Calculated properties

## YRuIr (space group Imma), +1.5% biaxial strain in the (001) plane
r²SCAN results
unit cell dimension a: 5.239 Å
b-axis length: 5.484 Å
lattice parameter c: 7.490 Å
ρ$_{calc}$: 11.80 g/cm³
⟨d$_{NN}$⟩: 2.787 Å
shortest Ir–X distance (X in the first shell): 2.665 Å

## PbGeSi$_{4}$ (space group Cm, #8)
HSE results
unit cell dimension a: 13.33 Å
b-axis length: 4.023 Å
lattice parameter c: 5.726 Å
ρ$_{calc}$: 4.691 g/cm³
⟨d$_{NN}$⟩: 2.403 Å
average distance from Pb to its 4 nearest neighbors: 2.645 Å

## Zr$_{3}$SeS (space group Cmcm, #63)
r²SCAN results
unit cell dimension a: 5.072 Å
b-axis length: 16.30 Å
lattice parameter c: 5.079 Å
ρ$_{calc}$: 6.085 g/cm³
⟨d$_{NN}$⟩: 2.670 Å

## Cd$_{6}$TeS$_{4}$Se (space group Cm, #8)
r²SCAN results
unit cell dimension a: 7.385 Å
b-axis length: 12.81 Å
lattice parameter c: 6.950 Å
ρ$_{calc}$: 5.098 g/cm³
⟨d$_{NN}$⟩: 2.579 Å
angle β between the conventional lattice vectors a and c: 90.00 degrees

## Ga$_{2}$In$_{3}$As$_{5}$ (space group R3m, #160), +1.5% (0001) biaxial strain
r²SCAN results
unit cell dimension a: 4.259 Å
lattice parameter c: 51.14 Å
ρ$_{calc}$: 5.323 g/cm³
⟨d$_{NN}$⟩: 2.544 Å
shortest As–X distance (X in the first shell): 2.453 Å
d$_{max}$ from As to its first coordination shell: 2.648 Å

## Fe$_{2}$O$_{3}$ (space group R-3c, #167)
r²SCAN results
unit cell dimension a: 4.778 Å
lattice parameter c: 13.11 Å
ρ$_{calc}$: 6.136 g/cm³
⟨d$_{NN}$⟩: 1.889 Å
average distance from Fe to its 6 nearest neighbors: 1.919 Å
experiment: a = 5.036, c = 13.749 Å (hematite (alpha, corundum structure)), density = 5.26 g/cm³ (α (hematite))

## CuSrAsF (space group P4/nmm, #129)
r²SCAN results
unit cell dimension a: 4.101 Å
lattice parameter c: 8.625 Å
ρ$_{calc}$: 5.612 g/cm³
⟨d$_{NN}$⟩: 2.456 Å

## Ga$_{2}$Zr$_{3}$Hf (space group Fmm2, #42)
r²SCAN results
unit cell dimension a: 5.398 Å
b-axis length: 9.408 Å
lattice parameter c: 9.524 Å
ρ$_{calc}$: 8.124 g/cm³
⟨d$_{NN}$⟩: 2.812 Å

## Mg$_{6}$SSe$_{2}$Te$_{3}$ (space group Pm, #6), -1.2% (100) biaxial strain
r²SCAN results
unit cell dimension a: 7.623 Å
b-axis length: 4.305 Å
lattice parameter c: 10.51 Å
ρ$_{calc}$: 3.461 g/cm³
⟨d$_{NN}$⟩: 2.585 Å
shortest S–X distance (X in the first shell): 2.469 Å

## L12 Rh$_{3}$Nb, -1% (111) biaxial strain
r²SCAN results
unit cell dimension a: 3.848 Å
ρ$_{calc}$: 11.71 g/cm³
⟨d$_{NN}$⟩: 2.707 Å
shortest Nb–X distance (X in the first shell): 2.707 Å
d$_{max}$ from Nb to its first coordination shell: 2.735 Å
strain perpendicular to the (111) plane: 0.548 %
experiment: unstrained Rh3Nb (Pm-3m): a = 3.865 Å (diffraction)

## KAsF$_{4}$ (space group C2, #5)
r²SCAN results
remark: doubtful: two programs disagree under PBEsol
unit cell dimension a: 7.833 Å
shortest As–X distance (X in the first shell): 1.762 Å

## Ta$_{6}$CN$_{2}$ (space group P312, #149)
r²SCAN results
unit cell dimension a: 5.324 Å
lattice parameter c: 4.920 Å
ρ$_{calc}$: 15.48 g/cm³
⟨d$_{NN}$⟩: 2.161 Å

## Ag$_{2}$SrS$_{2}$ (space group I4$_{1}$/amd, #141), +1% [110] uniaxial strain
HSE results
unit cell dimension a: 6.177 Å
lattice parameter c: 12.79 Å
ρ$_{calc}$: 5.001 g/cm³
⟨d$_{NN}$⟩: 2.504 Å
shortest S–X distance (X in the first shell): 2.386 Å
d$_{max}$ from S to its first coordination shell: 2.386 Å

## Ba$_{2}$SeH$_{2}$ (space group P-3m1, #164), pressure: 8 GPa
r²SCAN results
unit cell dimension a: 4.306 Å
lattice parameter c: 7.169 Å
ρ$_{calc}$: 5.131 g/cm³
⟨d$_{NN}$⟩: 2.675 Å

## CrBaF$_{6}$ (space group R-3m, #166)
r²SCAN results
unit cell dimension a: 7.354 Å
lattice parameter c: 7.103 Å
ρ$_{calc}$: 4.542 g/cm³
⟨d$_{NN}$⟩: 1.945 Å
shortest F–X distance (X in the first shell): 1.826 Å
d$_{max}$ from F to its first coordination shell: 1.826 Å
experiment: a = 7.328, c = 7.137 Å (diffraction)

## SnAl$_{3}$Sr$_{2}$ (space group R-3m, #166)
r²SCAN results
unit cell dimension a: 5.807 Å
lattice parameter c: 15.25 Å
ρ$_{calc}$: 4.194 g/cm³
⟨d$_{NN}$⟩: 3.099 Å

## TlWOBr$_{4}$ (space group C2/m, #12)
r2SCAN+rVV10 results
unit cell dimension a: 12.98 Å
b-axis length: 3.782 Å
lattice parameter c: 7.775 Å
ρ$_{calc}$: 6.632 g/cm³
⟨d$_{NN}$⟩: 2.449 Å
angle β between the conventional lattice vectors a and c: 108.3 degrees

## SrRaSTe (space group R3m, #160), +1% [0001] uniaxial strain
r²SCAN results
unit cell dimension a: 4.672 Å
lattice parameter c: 23.49 Å
ρ$_{calc}$: 5.310 g/cm³
⟨d$_{NN}$⟩: 3.242 Å
shortest Sr–X distance (X in the first shell): 3.164 Å
d$_{max}$ from Sr to its first coordination shell: 3.331 Å

## two-layer pseudowollastonite (CaSiO$_{3}$)
r²SCAN results
unit cell dimension a: 11.81 Å
b-axis length: 6.846 Å
lattice parameter c: 10.51 Å
ρ$_{calc}$: 2.923 g/cm³
⟨d$_{NN}$⟩: 1.742 Å
angle β between the conventional lattice vectors a and c: 111.3 degrees
experiment: density = 2.9 g/cm³ (pseudowollastonite)

## Be4Si3CN8 (space group C2), -3.6% uniaxial strain along [001]
r²SCAN results
unit cell dimension a: 8.660 Å
b-axis length: 6.779 Å
lattice parameter c: 5.401 Å
ρ$_{calc}$: 3.213 g/cm³
⟨d$_{NN}$⟩: 1.615 Å
shortest Be–X distance (X in the first shell): 1.608 Å

## PbAu$_{2}$BaTe$_{4}$ (space group I222, #23)
r²SCAN results
unit cell dimension a: 7.475 Å
b-axis length: 8.544 Å
lattice parameter c: 8.965 Å
ρ$_{calc}$: 7.244 g/cm³
⟨d$_{NN}$⟩: 2.782 Å

## Hg2Zn4S5Se (space group R3m), +2% biaxial strain in the (0001) plane
HSE results
unit cell dimension a: 4.056 Å
lattice parameter c: 58.09 Å
ρ$_{calc}$: 5.431 g/cm³
⟨d$_{NN}$⟩: 2.395 Å
shortest Se–X distance (X in the first shell): 2.476 Å
d$_{max}$ from Se to its first coordination shell: 2.644 Å

## Pb2CdI6 (space group P-31m), -0.75% biaxial strain in the (0001) plane
HSE06+D3 results
unit cell dimension a: 7.769 Å
lattice parameter c: 7.199 Å
ρ$_{calc}$: 5.684 g/cm³
⟨d$_{NN}$⟩: 3.067 Å
shortest Pb–X distance (X in the first shell): 3.224 Å
d$_{max}$ from Pb to its first coordination shell: 3.224 Å

## ScGaAlN3 (space group Imm2), at 7.5 GPa
GGA-PBEsol results
unit cell dimension a: 2.971 Å
b-axis length: 4.285 Å
lattice parameter c: 8.860 Å
ρ$_{calc}$: 5.410 g/cm³
⟨d$_{NN}$⟩: 2.049 Å
shortest N–X distance (X in the first shell): 2.014 Å